DFT (r2SCAN) predicts that rock-salt InSe [Fm$\bar{3}$m, #225] (at 1.5 GPa) has an atomic volume of 25 Å^3/atom.
HISS+SOC predicts that B4 W3 [Immm, #71] has an atomic volume of 9 Å^3/atom.
DFT (PBEsol) predicts that Ba2MnSe4 [Fmmm] (remark: not the ground state) has an atomic volume of 27 Å^3/atom.
rigid-ion Morse (force field) predicts that O4 Ti1 Zr1 [Pmmm, #47] (+2.4% uniaxial strain along [010]) has an atomic volume of 12 Å^3/atom.
DFT (r2SCAN) gives ZnSn2O5 [C2/c] an atomic volume of 14 Å^3/atom.
PET-OMat-S (machine-learned potential) gives K2In2S3Te [C2] an atomic volume of 33 Å^3/atom.
MACE-MPA-0 (machine-learned potential) gives Ni7 Sn1 [Fm$\bar{3}$m, #225] (at 3 GPa) an atomic volume of 12 Å^3/atom.
MACE-MPA-0+D3(BJ) (machine-learned potential) predicts that C2 N2 S2 Se1 [Pnma, #62] (+3.6% biaxial strain in the (001) plane) has an atomic volume of 21 Å^3/atom. When unstrained C2 N2 S2 Se1 (Pnma) is measured, the volume is 20.37 Å³/atom (diffraction).
SevenNet-0 (machine-learned potential) gives C1 Co1 Pd1 Y2 [P4/mmm, #123] (+1% biaxial strain in the (001) plane) an atomic volume of 18 Å^3/atom.
PET-OMAD-S (machine-learned potential) gives C1 Mo1 N1 Ti1 [P4/mmm, #123] an atomic volume of 10 Å^3/atom.
DFT (PBEsol) gives Mg1 Ni4 Ti3 [R$\bar{3}$m, #166] an atomic volume of 13 Å^3/atom.
DFT (r2SCAN) predicts that CsLiHgF6 [P-31c] has an atomic volume of 19 Å^3/atom.
DFT (PBEsol) gives S7 Se1 Sn3 Ti1 [R3m, #160] (+2% uniaxial strain along [0001]) an atomic volume of 23 Å^3/atom.
rev-vdW-DF2 gives Ta2 Te3 [C2/m, #12] (+0.5% biaxial strain in the (001) plane) an atomic volume of 26 Å^3/atom. Experimentally, unstrained Ta2 Te3 (C2/m) has a volume of 25.83 Å³/atom (diffraction).
DFT (r2SCAN) predicts that Hg1 Se3 Te3 Zn5 [P3m1, #156] has an atomic volume of 27 Å^3/atom.
hybrid DFT (HSE06) predicts that Ca3MgSi6 [Pm] has an atomic volume of 24 Å^3/atom.
DFT (r2SCAN) predicts that Sr2Rh2GeSi [P4mm] has an atomic volume of 25 Å^3/atom.
rVV10 gives CH$_7$N$_7$O$_4$ [Pc, #7] (+2.4% biaxial strain in the (001) plane) an atomic volume of 9 Å^3/atom. In the lab, unstrained CH7N7O4 (Pc) shows a volume of 9.59 Å³/atom (293 K, diffraction).
rVV10 predicts that C$_6$H$_{12}$O$_6$Re$_2$S$_2$ [P$\bar{1}$, #2] (at 8 GPa) has an atomic volume of 9 Å^3/atom. When C6H12O6Re2S2 (P-1) at ambient pressure is measured, the volume is 11.32 Å³/atom (173 K, diffraction).
DFT (r2SCAN) gives Al4 As1 Bi6 In3 [R3m, #160] (+0.8% uniaxial strain along [0001]) an atomic volume of 34 Å^3/atom.
SevenNet-l3i5 (machine-learned potential) predicts that GaPbBi2 [Fm-3m] has an atomic volume of 29 Å^3/atom.
hybrid DFT (HSE06) predicts that Ni2 Si3 Sn1 Sr2 [Cm, #8] (-1.5% uniaxial strain along [100]) has an atomic volume of 19 Å^3/atom.
BEEF-vdW gives Br1 Ir1 Se1 [Pmmn, #59] (at 3 GPa) an atomic volume of 23 Å^3/atom.
DFT (r2SCAN) predicts that Ag3AsS4 [Pmn21] has an atomic volume of 23 Å^3/atom. Experimentally, Ag3AsS4 (Pmn21) has a volume of 22.33 Å³/atom (diffraction).